Compound & Symmetry & Case & Method & Remark & Mean atomic volume [Å³ per atom] & expt. \\
\hline
BSiW2 & P-6m2 & - & PET-MAD-S 1.6 (machine-learned potential) & - & 13 & - \\
perovskite TiFeO3 & Pnma & +2% biaxial strain in the (100) plane & SevenNet-l3i5 (machine-learned potential) & not the ground state & 11 & unstrained TiFeO3 (R-3): volume 10.53 Å³/atom (diffraction) \\
ordered Sn0.5Ge0.5 & P63/mmc & - & r2SCAN & - & 24 & - \\
AgCuLiSe2 & C2/m & - & PBEsol & - & 21 & - \\
CdPbSe2 & R-3m & - & LDA & - & 24 & - \\
Mo3S6Se2W & Pm & uniaxial [010] strain of -0.5% & PBE+D3(BJ) & - & 18 & - \\
FeNi3 & Pmmn & - & MACE-MPA-0 (machine-learned potential) & - & 11 & FeNi3 (Pm-3m): volume 11.14 Å³/atom (diffraction) \\
ordered MoSe1.5Te0.5 & Pmn21 & - & PBE+D3(BJ) & - & 21 & - \\
Ag3Bi2In3 & Pm & biaxially strained by +1% in the (001) plane & r2SCAN & - & 25 & - \\
BiSbSe2Te & R3m & -1.5% biaxial strain in the (0001) plane & PBE+D3(BJ) & - & 28 & - \\
In6P2AsSb3 & Pmm2 & - & PBE+D4 & - & 31 & - \\
CoLa2O6Ru & Fm-3m & - & SevenNet-0 (machine-learned potential) & - & 12 & - \\
beta-tridymite SiO2 & P63/mmc & at 2 GPa & non-SCC DFTB (tight binding) & - & 16 & SiO2 (P63/mmc) at ambient pressure: volume 15.23 Å³/atom (diffraction) \\
Cd3Mg3SeTe5 & P3m1 & biaxially strained by +3.6% in the (10-10) plane & r2SCAN & - & 35 & - \\
HfSe6Zr2 & P-3m1 & external pressure of 2 GPa & PBE & - & 23 & - \\
NaPb3 & P4/mmm & biaxially strained by -0.75% in the (110) plane & LDA & - & 27 & unstrained NaPb3 (Pm-3m): volume 28.93 Å³/atom (diffraction) \\